Simulation summary

Crystal & Symmetry & Theory & Result & measured \\
\hline
tetragonal Mn$_{7}$O$_{8}$ & P-42m, #111 & r2SCAN+U & net spin moment 0.20 μB/atom & - \\
orthorhombic Li$_{3}$NaO$_{4}$Ti & Fmm2, #42 & r2SCANh & volume 10.9 Å³ per atom & - \\
cubic AlGaSc$_{2}$ & Fm-3m, #225 & r2SCAN meta-GGA & ΔE$_{f}$ -0.53 eV/atom & - \\
Bi4Fe6O15 & R3m & r2SCAN+rVV10 & volume 15.2 Å³ per atom & - \\
tetragonal CuSeTl & P4/nmm, #129 & Slack's formula on r2SCAN's elastic constants & κ$_{L}$ (Slack, 300 K) 0.0 W/m·K & thermal conductivity 0.7 W/(m K) (polycrystal, 295 K, laser flash with Dulong-Petit heat capacity) \\
CoNi$_{2}$O$_{4}$ spinel & Fd-3m, #227 & r2SCAN+U & theoretical density 5.81 g cm⁻³; energy above the lowest-energy combination of other phases 13 meV/atom; N(E$_{F}$) 0.31 per eV per atom & - \\
hexagonal BMgNi$_{4}$ & P6/mmm, #191 & r2SCAN meta-GGA & ΔE$_{f}$ -0.17 eV/atom & - \\
hexagonal B$_{4}$CrMo & P-6m2, #187 & r2SCAN meta-GGA & rigidity modulus 238 GPa; Young's modulus E 558 GPa & - \\
MnTi3O6 & P1 & r2SCAN+U & ΔE$_{f}$ -2.98 eV/atom & - \\
monoclinic MgO$_{4}$SrTi & P2/c, #13 & r2SCAN meta-GGA & theoretical density 4.06 g cm⁻³; energy above the lowest-energy combination of other phases 131 meV/atom; cohesive energy 5.98 eV/atom & - \\
CuCrCl4 & P4/mbm & r2SCAN+U & computed E$_{g}$^dir 0.33 eV & - \\
tetragonal BaCaSn & P4/nmm, #129 & r2SCAN meta-GGA & ΔE$_{f}$ -0.81 eV/atom & - \\
2H-silicon & - & r2SCAN meta-GGA & ΔE$_{f}$ 0.01 eV/atom & - \\
rhombohedral F$_{6}$MnRu & R-3, #148 & r2SCAN+U & theoretical density 4.24 g cm⁻³; energy above the lowest-energy combination of other phases -61 meV/atom & - \\
RhTl2 & I4/mcm & r2SCAN meta-GGA & net spin moment 0.00 μB/atom & - \\
orthorhombic CsGaS$_{4}$Si & I222, #23 & GGA-PBE & ΔE$_{f}$ -0.97 eV/atom & - \\
orthorhombic I$_{3}$MnPZn$_{2}$ & Pmm2, #25 & r2SCAN meta-GGA & volume 30.6 Å³ per atom & - \\
monoclinic Cr$_{2}$O$_{4}$Pb & P2/c, #13 & r2SCAN+U & ΔE$_{f}$ -2.02 eV/atom & - \\
trigonal BrCo$_{2}$Cs$_{3}$O$_{5}$ & P3m1, #156 & r2SCAN+U & volume 23.3 Å³ per atom & - \\
Li3Ca3SbP2 & P-62m & GGA-PBE & net spin moment 0.00 μB/atom & - \\
monoclinic H$_{4}$INSi & C2/m, #12 & r2SCAN+D4 & net spin moment 0.00 μB/atom & - \\
Ta2NiC2 & Immm & r2SCAN meta-GGA & rigidity modulus 129.3 GPa; Young's modulus E 340 GPa & - \\
tetragonal CuFLaSb & P4/nmm, #129 & r2SCAN meta-GGA & volume 19.7 Å³ per atom & - \\
orthorhombic Ba$_{2}$RaSb$_{2}$ & Pnma, #62 & HSE06 hybrid DFT & computed E$_{g}$^dir 1.00 eV & - \\